Calculated properties

At the DD-r2SCANH with spin-orbit coupling level, Rb2Lu3AuO6 (R-3m) shows a smallest vertical gap relative to the band gap E_g, both from DD-r2SCANH of 0.00 eV.
At the HSE06 level, InFeMgTe4 (P3m1) shows a theoretical band gap of 0.86 eV.
At the r²SCAN level, Cr3Si-type OsMo3 shows a V/N of 15.3 Å³/atom. In experiments on it, the volume is 15.33 Å³/atom (diffraction).
At the r²SCAN level, IrSrBa2O6 (R-3) shows a volumetric mass density of 6.89 g/cc, an E_compound − E_competing phases of -57 meV/atom and an E_coh of 5.32 eV atom⁻¹.